First-principles data

cubic barium chloride, ε_[001] = +0.5%, uniaxial by B3PW91 -> calculated band gap 7.3 eV
Cu3 Ni3 Sn2 in Amm2, no. 38 by PET-OMat-S (machine-learned potential) -> volume 14 Å³/atom
TaVS5 in I4mm by DFT-PBEsol -> formation energy -0.4 eV/atom
CoAgCu2Al6 in P3m1, -0.8% uniaxial strain along [0001] by SevenNet-l3i5 (machine-learned potential) -> energy relative to the unstrained cell 0.307 meV/atom, uniaxial stress, positive in tension -0.815 GPa
lonsdaleite silicon, (101̄0) in-plane biaxial strain of +1% by SCC-DFTB (tight binding) -> hole mass (harmonic mean over directions) 0.194 m_e, energy relative to the unstrained cell 2.678 meV/atom, mean in-plane stress, positive in tension 2.083 GPa; vs expt.: unstrained Si (Fd-3m): hole mass 0.49 m_e (300 K)
PtAg2 in I4/mmm by DFT-PBE -> resistivity times mean free path, ρλ (in the basal plane) 7.929 10⁻¹⁶ Ω m², resistivity times mean free path, ρλ (along c) 13.37 10⁻¹⁶ Ω m²
platinum(II) sulfide in P4₂/m, no. 84 by DFT-r2SCAN -> calculated smallest direct gap 0.472 eV; vs expt.: PtS (tetragonal, B17, P42/mmc): band gap 0.64 eV (polycrystal, thermal gap, p-type)
Li1 Na3 S4 Zn2 in Imm2, no. 44 by LAK (remark: doubtful: it includes the strain energy of another functional's geometry) -> formation energy -1.2 eV/atom
manganese(II) chloride in C2/m, no. 12, [100]–[010] shear strain: +2.25% by DFT-PBEsol -> net magnetic moment 0.0 μB/atom
molybdenum disulfide, freestanding sheet, biaxially strained in plane by +0.8% by REBO (force field) -> lowest optical phonon at the zone centre (negative if imaginary) 282.1 cm⁻¹
tetragonal strontium stannate, (100) in-plane biaxial strain of +1.5% by SevenNet-l3i5 (machine-learned potential) -> volume 14 Å³/atom; vs expt.: unstrained SrSnO3 (Pnma): volume 13.13 Å³/atom (diffraction)
t-zirconia, (001) in-plane biaxial strain of +2.4% by DFT-PBEsol -> volume 11 Å³/atom; vs expt.: unstrained ZrO2 (P42/nmc): volume 11.16 Å³/atom (diffraction)
Fe2CoPd in R3m by RPBE -> density of states within about 0.2 eV of the Fermi level 0.782 states/eV per atom, mean Fermi velocity 3.130 10⁵ m/s, spin polarisation near the Fermi level -62.65 %, largest spin moment on one atom 2.888 μB
Ga1 N3 Sc2 in P3̄m1, no. 164 by MACE-MPA-0 (machine-learned potential) -> volume 11 Å³/atom
γ'-molybdenum monocarbide in P6₃/mmc, no. 194, lattice fixed to that of MoN by DFT-r2SCAN -> mean distance to the nearest neighbour 2.168 Å, mean distance from the C site to its 6 nearest neighbours 2.174 Å
N2 Nb1 Ru1 in P4/mmm, no. 123 by SevenNet-l3i5 (machine-learned potential) -> lowest optical phonon at the zone centre (negative if imaginary) -238.0 cm⁻¹
Sr2NCl in R-3m, -4.5% biaxial strain in the (0001) plane by DFT-PBE -> strain normal to the (0001) plane 2.604 %
Mn1 Ni2 Zn1 in Pmmm, no. 47, [010]–[100] shear strain: +4.5% by DFT-PBE -> net magnetic moment 1.1 μB/atom
MoReSe4, sheet by DFT-PBE -> work function 4.2 eV
Co3 Fe5 Mn2 in P4/mmm, no. 123 by DFT-PBEsol -> density 8.661 g/cm³, mean distance to the nearest neighbour 2.412 Å, lattice constant a 2.786 Å, lattice constant c 13.98 Å, mean distance from the Mn site to its 12 nearest neighbours 2.530 Å
Cd1 Mg1 O4 Zn2 in R3m, no. 160, (0001) biaxial strain, ε_∥ = +1.5%, ε_⊥ = 0 by DFT-PBE -> mean distance to the nearest neighbour 2.029 Å, shortest distance from Mg to its first shell of neighbours 1.981 Å, longest distance from Mg to its first shell of neighbours 2.046 Å
O5 Sb1 Ta1 in Cmcm, no. 63 by DFT-PBEsol -> hole mass (harmonic mean over directions) 2.425 m_e, shear modulus (Hill average) 77.26 GPa, Young's modulus (Hill average) 206.0 GPa, Poisson's ratio (Hill average) 0.333, longitudinal speed of sound in a polycrystal 6.849 km/s
fluorite-type cobalt disilicide by DFT-r2SCAN -> density of states at the Fermi level 0.321 states/eV per atom, mean Fermi velocity 7.958 10⁵ m/s
WMo3S8 in Imm2, -0.5% biaxial strain in the (010) plane by PBE+D3(BJ) -> longest distance from Mo to its first shell of neighbours 2.403 Å, strain normal to the (010) plane 0.172 %